{"formula": "orthorhombic Dy₂FeC₄", "sg": "Ibam", "xc": "r²SCAN", "formation energy from the elements [eV atom⁻¹]": -0.4}
{"formula": "(101̄2)-oriented trigonal MnCoGa surface", "sg": "P3̄m1", "xc": "r²SCAN", "specific surface energy [J m-2]": 1.7}
{"formula": "monoclinic Ag₂TiO₃ (silver metatitanate)", "sg": "C2/c", "xc": "r²SCAN", "calculated density [g/cc]": 6.48, "E_compound − E_competing phases [meV/atom]": 9, "cohesive energy [eV atom⁻¹]": 4.89}
{"formula": "monoclinic GdMo₅O₈", "sg": "P2₁/c", "xc": "r²SCAN", "bulk modulus B [GPa]": 200}
{"formula": "(001)-oriented orthorhombic ordered FeGa₀.₂₅Al₀.₇₅ surface", "sg": "Pmmm", "xc": "the study of adsorption in BEEF-vdW (on RPBE's structures)", "BEEF-vdW error estimate for E_ads(H) [eV]": 0.15, "BEEF-vdW error estimate for E_ads(N) [eV]": 0.35, "spread of the difference between the H* and N* binding energies across the BEEF-vdW ensemble [eV]": 0.31}
{"formula": "tetragonal Zr₂Sb", "sg": "I4/mmm", "xc": "r²SCAN, harmonic", "lowest Γ-point optical phonon frequency (r2SCAN, negative if imaginary) [cm⁻¹]": 77, "highest Γ-point phonon frequency without LO-TO splitting (r2SCAN) [cm⁻¹]": 263, "lowest r2SCAN vibrational frequency among modes that double the unit cell (negative for an imaginary mode) [cm⁻¹]": 23, "r2SCAN most negative phonon frequency (0 if no imaginary modes) [cm⁻¹]": 0, "highest r2SCAN phonon frequency [cm⁻¹]": 263, "first moment of the normalized r2SCAN phonon density of states [cm⁻¹]": 149}
{"formula": "NiAs-type baria", "sg": "P6₃/mmc", "xc": "r²SCAN+rVV10", "calculated density [g/cc]": 6.30, "E_compound − E_competing phases [meV/atom]": 9, "cohesive energy [eV atom⁻¹]": 5.36, "expt.": "BaO (Fm-3m): density = 5.992 g/cm³, cohesive energy = 5.0837 eV per atom (0 K)"}
{"formula": "triclinic In₂₄VSi₁₁S₃₆", "sg": "P1", "xc": "r²SCAN+rVV10", "remark": "the magnetic order is undecided", "net magnetization [Bohr magnetons per atom]": 0.0}
{"formula": "tetragonal ZrZn₂Ga", "sg": "P4/mmm", "xc": "r²SCAN", "elastic shear modulus [GPa]": 75, "Young's modulus of elasticity [GPa]": 183}
{"formula": "BaCu2SnS4", "sg": "P3121", "xc": "HSE06", "calculated E_gap [eV]": 1.6, "expt.": "band gap = 1.88 eV (UV-vis diffuse reflectance)"}
{"formula": "trigonal Hf₂CH₂", "sg": "P3̄m1", "xc": "r²SCAN", "bulk modulus B [GPa]": 192}
{"formula": "tetragonal GdAsO₄ (gadolinium(III) arsenate)", "sg": "I4₁/a", "xc": "HSE06", "calculated direct gap E_g^dir [eV]": 6.09}